First-principles data

At the TASK level, a neutral oxygen-site vacancy (VO) in BaMnPtO6 [P312] (27-atom simulation cell) (remark: doubtful) shows a computed largest Eg near the Fermi energy of 0.482 eV.
At the r2SCAN meta-GGA level, substitutional hafnium on the lutetium site (HfLu) in LuScCu2O2Se2 [P4mm] (1 of 4 replaced) shows a computed largest Eg near the Fermi energy of 1.550 eV and a computed energy gap between occupied and unoccupied states of 0.000 eV.
At the r2SCAN0 level, substitutional hafnium on the bismuth site (HfBi) (6-fold site) in ScBi3O6 [P21/c] (1 of 12 replaced) shows a computed largest Eg near the Fermi energy of 2.543 eV, a computed energy gap between occupied and unoccupied states of 2.543 eV, a net μ_spin per cell of 1 μ_B and a highest spin moment of any atom of 0.239 μ_B.
According to DFT (PBEsol), a neutral native oxygen interstitial (O_i) in MgH4O2Br2 [C2/m] (27-atom simulation cell) has a computed largest Eg near the Fermi energy of 2.962 eV and a computed energy gap between occupied and unoccupied states of 2.962 eV.
At the HISS level, RbAlS2 [Ama2] shows a computed largest Eg near the Fermi energy of 4.705 eV and a computed energy gap between occupied and unoccupied states of 4.705 eV.
At the r2SCAN+rVV10 level, substitutional platinum on the nickel site (PtNi) in NiRhF6 [R-3] (1 of 4 replaced) shows a computed largest Eg near the Fermi energy of 0.833 eV and a computed energy gap between occupied and unoccupied states of 0.000 eV.
At the HSE06 hybrid DFT level, a neutral oxygen-site vacancy (VO) in layered antiperovskite Li7O2Br3 [I4/mmm] (24-atom simulation cell) shows a computed largest Eg near the Fermi energy of 3.510 eV and a computed energy gap between occupied and unoccupied states of 2.212 eV.
At the r2SCAN meta-GGA level, Zn4In4PO9 [R3m] (middle dopant pair) shows a computed largest Eg near the Fermi energy of 0.319 eV.
When undoped SnS2 (hexagonal, P-3m1) is measured, the band gap is 2.3 eV. According to PBEsol+D3, Sb substituting for Sn in SnS2 [I-42d] (1 in 10) has a computed largest Eg near the Fermi energy of 1.079 eV and a computed energy gap between occupied and unoccupied states of 0.214 eV.
According to r2SCAN+rVV10, ZrGe2Si3N8 [Imm2] has a computed largest Eg near the Fermi energy of 2.433 eV and a computed energy gap between occupied and unoccupied states of 2.433 eV.
At the DD-r2SCANH level, SnGeSe4 [Pc] shows a computed largest Eg near the Fermi energy of 2.902 eV and a computed energy gap between occupied and unoccupied states of 2.902 eV.
According to HSE06 hybrid DFT, Cd substituting for Bi in Bi2O2Se [I4/mmm] (1 in 10) (remark: doubtful: a hybrid seldom loses a moment, so this one has probably kept a false state from its start) has a computed largest Eg near the Fermi energy of 1.473 eV, a computed energy gap between occupied and unoccupied states of 0.000 eV, a net μ_spin per cell of 0.000 μ_B and a highest spin moment of any atom of 0.000 μ_B.
According to DFT-LDA, a neutral hydrogen-site vacancy (VH) (12-fold site) in Ca4Mg3H14 [P-62m] (63-atom simulation cell) has a computed largest Eg near the Fermi energy of 2.030 eV and a computed energy gap between occupied and unoccupied states of 0.339 eV.
At the HSE06 hybrid DFT level, substitutional zinc on the aluminum site (ZnAl) (site 5 of 8) in ordered AlP0.5As0.5 [P3m1] (1 of 32 replaced) shows a computed largest Eg near the Fermi energy of 2.249 eV and a computed energy gap between occupied and unoccupied states of 0.000 eV.
Experiment gives undoped LaNbO4 (monoclinic fergusonite, C2/c) a band gap of 4.35 eV (powder, UV-vis diffuse reflectance). At the DD-RSH-CAM level, K substituting for La in fergusonite LaNbO4 [C2/c] (1 in 4) (remark: doubtful) shows a computed largest Eg near the Fermi energy of 2.893 eV.
At the DSH level, a neutral Tl-on-Ta antisite in Fr2TlTaO4 [Imm2] (32-atom cell) (remark: doubtful) shows a computed largest Eg near the Fermi energy of 2.834 eV and a computed energy gap between occupied and unoccupied states of 2.834 eV.
Experimentally, undoped AgAlS2 (I-42d) has a band gap of 3.13 eV (single crystal, room-temperature gap). At the DD-RSH-CAM level, substitutional cobalt on the silver site (CoAg) in silver aluminum sulfide [P3m1] (with 25% cobalt) shows a computed largest Eg near the Fermi energy of 2.089 eV, a computed energy gap between occupied and unoccupied states of 2.089 eV, a net μ_spin per cell of 2 μ_B and a highest spin moment of any atom of 1.990 μ_B.
In the lab, undoped HgBr2 (Cmc21) shows a band gap of 3.5 eV (end member of Hg(BrxI1-x)2). At the HSE06+D3(BJ) level, a neutral native bromine interstitial (Br_i) in mercuric bromide [P-3m1] (27-atom simulation cell) shows a computed largest Eg near the Fermi energy of 0.831 eV and a computed energy gap between occupied and unoccupied states of 0.000 eV.
In experiments on Cu2ZnSnSe4 (I-4), the band gap is 1.04 eV. At the HSE12 level, stannite-type CZTSe (remark: doubtful) shows a computed largest Eg near the Fermi energy of 0.962 eV.
At the optB88-vdW level, Rb2TeO2F4 [I4/m] shows a computed largest Eg near the Fermi energy of 3.320 eV and a computed energy gap between occupied and unoccupied states of 3.320 eV.
According to HSE06 hybrid DFT, a neutral Sb-on-Br antisite in Ca3SbBr3 [Pm-3m] (28-atom cell) (remark: doubtful) has a computed largest Eg near the Fermi energy of 0.871 eV.
According to HSE06 hybrid DFT, a neutral tellurium-site vacancy (VTe) (site 4 of 4) in ordered PbS0.125Te0.875 [P-1] (32-atom simulation cell) has a computed largest Eg near the Fermi energy of 0.647 eV and a computed energy gap between occupied and unoccupied states of 0.647 eV.
At the HSE06 hybrid DFT level, a neutral hydrogen interstitial defect (H_i) in RbKAuSb [Ama2] (32-atom simulation cell) shows a computed largest Eg near the Fermi energy of 0.801 eV, a computed energy gap between occupied and unoccupied states of 0.427 eV, a net μ_spin per cell of 1 μ_B and a highest spin moment of any atom of 0.153 μ_B.
According to HSE06+D3(BJ), As substituting for S (site 4 of 6) in HfSnS3Se [P3m1] (1 in 18) (remark: doubtful: a hybrid seldom loses a moment, so this one has probably kept a false state from its start) has a computed largest Eg near the Fermi energy of 1.266 eV, a computed energy gap between occupied and unoccupied states of 0.000 eV, a net μ_spin per cell of 0.000 μ_B and a highest spin moment of any atom of 0.000 μ_B.
At the DD-r2SCANH level, substitutional thallium on the indium site (TlIn) in ordered In0.5Ga0.5Se [Pmma] (1 of 8 replaced) shows a computed largest Eg near the Fermi energy of 1.684 eV and a computed energy gap between occupied and unoccupied states of 1.684 eV.
At the r2SCAN+rVV10 level, substitutional phosphorus on the germanium site (PGe) in Zr3GeO8 [I-42m] (1 of 4 replaced) shows a computed largest Eg near the Fermi energy of 4.389 eV and a computed energy gap between occupied and unoccupied states of 0.000 eV.
According to DFT-LDA, In4Ga4Se7Te [Pm] has a computed largest Eg near the Fermi energy of 0.287 eV and a computed energy gap between occupied and unoccupied states of 0.287 eV.
Measurements on SrZnO2 (Pnma) find a band gap of 3.95 eV (nanostructure, optical absorption edge). At the DD-RSH-CAM level, a neutral Zn interstitial in SrZnO2 [P3121] (36-atom cell) shows a computed largest Eg near the Fermi energy of 3.793 eV and a computed energy gap between occupied and unoccupied states of 3.793 eV.
At the HSE12 level, ZnSnPAs [I212121] shows a computed largest Eg near the Fermi energy of 1.443 eV and a computed energy gap between occupied and unoccupied states of 1.443 eV.
According to HSE06 hybrid DFT, Te substituting for At in Fr2LiYAt6 [I4/mmm] (1 in 18) has a computed largest Eg near the Fermi energy of 2.071 eV, a computed energy gap between occupied and unoccupied states of 0.823 eV, a net μ_spin per cell of 1 μ_B and a highest spin moment of any atom of 0.501 μ_B.
According to PBE0, HfGe4SiN8 [R3m] has a computed largest Eg near the Fermi energy of 3.455 eV and a computed energy gap between occupied and unoccupied states of 3.455 eV.
At the HSE06+D3(BJ) level, a neutral Ga vacancy (site 1 of 8) in Ga8Se3S5 [P1] (32-atom cell) shows a computed largest Eg near the Fermi energy of 1.309 eV, a computed energy gap between occupied and unoccupied states of 0.000 eV and a highest spin moment of any atom of 0.112 μ_B.